First-principles data

Q: What does HSE06 hybrid DFT give for Ti3Se in #167?
A: The lowest zone-center optical phonon frequency (negative if imaginary) is -104.7 cm-1.

Q: What does r2SCAN50 give for Zn2HgMgSe4 in #115 ((001)-plane biaxial strain: -3%) (remark: doubtful: differences from other cells or methods may come from unequal k-meshes, smearings or other settings)?
A: The calculated min. direct gap is 4.031 eV.

Q: What does EAM (force field) give for B2 FeCo ((111)-plane biaxial strain: -3%)?
A: The lowest zone-center optical phonon frequency (negative if imaginary) is 270.0 cm-1.

Q: What does DFT (PBEsol) give for MgAsSe2Br in #12?
A: The electron effective mass is 0.28 m₀.

Q: What does DFT (PBEsol) give for In4AuNi in #123?
A: The bulk modulus is 85 GPa.

Task: estimate the HSE06 hybrid DFT result for AlInMn2 in #123.
Answer: total magnetic moment per atom 2.04 Bohr magnetons per atom

Task: estimate the DFT (PBEsol) result for AlCa2Sr in #123.
Answer: electronic density of states near the Fermi level (within about 0.2 eV) 0.961 states/eV per atom, mean Fermi speed 3.639 10⁵ m/s, polycrystalline shear modulus in the Voigt-Reuss-Hill approximation 15.09 GPa, Hill-averaged Young's modulus 36.89 GPa, C11 44.35 GPa and C12 7.38 GPa

Task: estimate the PET-OMAD-S+D3(BJ) (machine-learned potential) result for Ga5P4As in #119.
Answer: lowest zone-center optical phonon frequency (negative if imaginary) 64.73 cm-1, mean κ_lat (T = 300 K) 36.75 W m-1 K-1, lattice thermal conductivity κ⊥ (normal to c) at 300 K 42.08 W m-1 K-1 and average lattice thermal conductivity of the isotopically pure crystal at 300 K 37.99 W m-1 K-1

Q: What does r2SCAN meta-GGA give for Zn2PdMg in #139?
A: The electronic density of states near the Fermi level (within about 0.2 eV) is 0.208 states/eV per atom, the mean Fermi speed is 10.63 10⁵ m/s, the direction-averaged Drude plasma frequency is 6.784 eV, the basal-plane Drude plasma energy ħω_p is 7.444 eV, the ħω_p,c is 5.218 eV and the directionally averaged resistivity–mean free path product is 12.38 10⁻¹⁶ Ω m².

Task: estimate the DFT (PBEsol) result for Ga2BeSiN4 in #121.
Answer: directionally averaged hole effective mass (harmonic mean) 0.544 m₀, polycrystalline shear modulus in the Voigt-Reuss-Hill approximation 130.0 GPa, Hill-averaged Young's modulus 322.3 GPa, C11 311.2 GPa and C12 145.4 GPa

Experimentally, Cu0.75Ni0.25 (alloy, Fm-3m) has a band gap of 0 eV (metallic, no gap).
Q: What does N12-SX give for NiCu3 in #225?
A: The calculated band gap is 0.00 eV.

Q: What does DFT (PBEsol) give for GaZr2Sb3 in #115 (+2.4% [100]/[001] shear strain)?
A: The lowest zone-center optical phonon frequency (negative if imaginary) is 86.25 cm-1.

Q: What does DFT (PBEsol) give for HfGe3O8 in Cmmm?
A: The Debye temperature ΘD from the average sound velocity is 625.1 K.

Q: What does HSE06 hybrid DFT give for GaInNSb in #160?
A: The average volume per atom is 21.0 A^3/atom.

Q: What does DD-RSH-CAM give for BiZn3Ca3As2H3 in #146?
A: The calculated min. direct gap is 2.230 eV.

Q: What does r2SCAN meta-GGA give for B2SiGe3P2 in #5?
A: The E_f is -0.07 eV atom⁻¹.

Q: What does HSE06 hybrid DFT give for KIn2ClBr2 in I4/mmm?
A: The electron effective mass is 0.34 m₀.

Q: What does r2SCAN+D3(BJ)-ATM give for Cs2GeCl6 in #225?
A: The static εr is 5.1.

Task: estimate the N12 result for In4AsBi3 in #25.
Answer: E_f 0.06 eV atom⁻¹

Q: What does r2SCAN meta-GGA give for PdCo4Sc5 in #123?
A: The E_f is -0.39 eV atom⁻¹.

Q: What does DFT (PBEsol) give for chalcopyrite CuGaTe2 in I-42d (+3% uniaxial strain along [100], other dimensions held)?
A: The strain-induced change in total energy is 5.793 meV per atom and the tension-positive uniaxial stress is 2.275 GPa.

Task: estimate the DFT (PBEsol) result for Ir2Nb3Ta3 in #155.
Answer: room-temperature resistivity 33.2 micro-ohm cm

Q: What does DFT (PBEsol) give for rhombohedral NaN3?
A: The average volume per atom is 14.6 A^3/atom.

Q: What does r2SCAN meta-GGA give for HfSe in P63/mmc?
A: The electronic density of states near the Fermi level (within about 0.2 eV) is 0.266 states/eV per atom, the mean Fermi speed is 5.301 10⁵ m/s, the direction-averaged Drude plasma frequency is 3.574 eV, the basal-plane Drude plasma energy ħω_p is 3.497 eV, the ħω_p,c is 3.724 eV and the directionally averaged resistivity–mean free path product is 25.11 10⁻¹⁶ Ω m².

Task: estimate the HSE06 hybrid DFT result for Zn5MgTe6 in #156.
Answer: calculated min. direct gap 2.262 eV

Task: estimate the DFT (PBEsol) result for Ag2B2SeTe3 in #5 (remark: without LO-TO splitting).
Answer: top zone-centre optical mode 556 cm-1

Task: estimate the r2SCAN meta-GGA result for BaHfIrAl in F-43m.
Answer: lowest zone-center optical phonon frequency (negative if imaginary) 91.75 cm-1

Task: estimate the r2SCAN meta-GGA result for CoLaGe3 in #107.
Answer: e-ph resistivity at 300 K (I ∥ ab) 27.39 micro-ohm cm, c-axis ρe-ph at 300 K 23.72 micro-ohm cm, electron-phonon mass enhancement parameter λ 0.273 and mean free path le of conduction electrons at 300 K 8.547 nm

Q: What does mBEEF give for NbTaHfC2 in #5?
A: The calculated band gap is 0.00 eV.

Q: What does DFT-LDA give for CdAs2 in #98?
A: The average volume per atom is 23.9 A^3/atom.

Experimentally, SnPt (P63/mmc) has a volume of 19.81 Å³/atom (diffraction).
Task: estimate the AM05 result for NiAs-type SnPt in #194.
Answer: average volume per atom 20.0 A^3/atom

Task: estimate the TASK result for NbGaO4 in #119.
Answer: directionally averaged hole effective mass (harmonic mean) 1.226 m₀